PBE run on Y2ScNbO7 (Cm) finished: formation energy = -3.32 eV per atom
PET-MAD-S 1.6 (machine-learned potential) run on δ-MoN (P63mc), neutral N vacancy (site 2 of 2), 32-atom cell, N-rich finished: formation energy = 2.22 eV
PBE run on Hf3S5Te, neutral sulfur vacancy (site 4 of 5) in a sheet, simulation box of 27 atoms (remark: doubtful) finished: work function = 4.64 eV
LDA run on ordered WS1.5Se0.5 (P2/m), atomically thin sheet, thickness of 2 layers finished: hole mass (harmonic mean over directions) = 1.136 m_e
HSE06@PBE run on InS (C2/m), atomically thin sheet, thickness of 3 layers finished: electron affinity = 3.72 eV
HSE06@PBE run on monoclinic ZrO2 (P21/c), (010) surface, 5.2 Å film finished: theoretical smallest direct gap = 3.647 eV; vs observed: bulk ZrO2 (monoclinic, P21/c): smallest direct gap 5.3 eV (electron energy loss spectroscopy)
LDA run on SiGe (Iba2) finished: theoretical band gap = 0.00 eV; vs observed: Si0.5Ge0.5 (alloy, amorphous): optical gap 1.43 eV (film, hydrogenated a-Si,Ge:H, about 50 at.% Ge, magnetron sputtered, Tauc plot)
PBE run on PdSeS (Pca21) (remark: doubtful: it includes the strain energy of another functional's geometry) finished: formation energy = -0.23 eV per atom
PBE+D3(BJ) run on Hf2Zr2Se5Te3 (Pm), atomically thin sheet, 1 layer thick finished: mean distance to the nearest neighbour = 2.723 Å, height between the outermost atoms = 3.457 Å, lattice constant a = 3.789 Å, lattice constant b = 13.12 Å
PBE+D2 run on calcite-type ScBO3 (R-3c), nitrogen atom occupying an oxygen lattice site, 16.7% N doping finished: net spin moment of the cell = 1 μB, largest spin moment on one atom = 0.689 μB
PBE run on Nb2C(11-20) (P-3m1), 4.7 Å slab finished: surface energy = 2.95 J/m²
PBE run on shandite-type Ni3Pb2Se2 (R-3m) (remark: doubtful) finished: density of states within about 0.4 eV of the Fermi level = 0.498 states/eV per atom
r²SCAN+D3(BJ)-ATM run on Ta5NbO15 (P1) finished: hole mass (harmonic mean over directions) = 2.223 m_e
PBE run on Ti3Co2NiSi3 (Amm2), (110) surface, 3.5 Å film finished: mean distance to the nearest neighbour = 2.349 Å, distance between the film's outermost nuclei = 2.716 Å, shortest distance between two atoms = 2.260 Å
PBE run on ZrSeTe, bismuth atom occupying a tellurium lattice site in a sheet, doped with 25% bismuth, biaxially strained in-plane by -2% finished: density of states within about 0.4 eV of the Fermi level = 0.385 states/eV per atom
r2SCAN run on Ti2MoSi6(001) (C222), 12.9 Å slab finished: work function = 3.67 eV
r2SCAN run on ordered Ta0.5Nb0.5Se4 (P422) finished: volume = 22.9 Å³ per atom
PBE run on FeSi-type RuSi finished: volume = 13.3 Å³ per atom
r2SCAN run on ordered ZrSi1.5Ge0.5 (Pm) (remark: doubtful: it includes the strain energy of another functional's geometry) finished: energy of mixing from ZrGe2 and ZrSi2 in the Cmcm structure = 4.227 meV/atom
PBEsol run on Hf2ZrTiN4 (P2/m) finished: density of states within about 0.4 eV of the Fermi level = 0.385 states/eV per atom
r2SCAN run on Li4TaBiV2O12 (R3) (remark: doubtful) finished: electron effective mass = 3.05 electron masses
LAK run on CaCdSn (P31m) finished: density of states within about 0.4 eV of the Fermi level = 0.093 states/eV per atom
r²SCAN+D3(BJ)-ATM run on rutile GeO2 (P42/mnm) finished: volume = 9.3 Å³ per atom; vs observed: volume 9.23 Å³/atom (diffraction)
LDA run on cuprite Cu2O(111), 7.5 Å slab finished: ionization energy = 5.26 eV; vs observed: ionisation energy 5.62 eV (cuprite, simple cubic, (111) face, 300 K, photoemission with 6 eV laser light)
PBEsol run on BiSbTe3, neutral Bi vacancy in a sheet, 20-atom cell (remark: doubtful: the cell, or its vacuum, may be too small for this result) finished: height between the outermost atoms = 7.883 Å, mean outward shift of the defect site's first shell of neighbours = 0.182 Å, largest shift of a host atom = 2.385 Å
LDA run on InSe (R3m), atomically thin sheet, thickness of 3 layers finished: ionization energy = 5.59 eV
PET-OMat-S+D3(BJ) (machine-learned potential) run on ordered Ge0.75Si0.25O2 (P2/m), neutral silicon vacancy, 48-atom cell, μ_i = μ_i(pure element) finished: formation energy = 14.14 eV
PBEsol run on ordered Hf0.25Zr0.75O2 (Pmm2), neutral fluorine interstitial defect, simulation box of 24 atoms finished: net spin moment of the cell = 0.997 μB, largest spin moment on one atom = 0.088 μB
PBE0@PBE run on ordered In0.5Al0.5N(11-20) (P3m1), 9.9 Å slab finished: electron affinity = 3.70 eV
optB88-vdW run on ordered Ge0.2Si0.8C (P3m1) finished: theoretical widest gap near the Fermi level = 1.852 eV, theoretical gap between filled and empty levels = 1.852 eV
PBEsol run on rock-salt ZrN (Fm-3m), (110) surface, 9.6 Å film finished: density of states within about 0.2 eV of the Fermi level = 0.348 states/eV per atom
r2SCAN run on orthorhombic TiNiSi(010), 5.4 Å slab finished: density of states within about 0.2 eV of the Fermi level = 1.165 states/eV per atom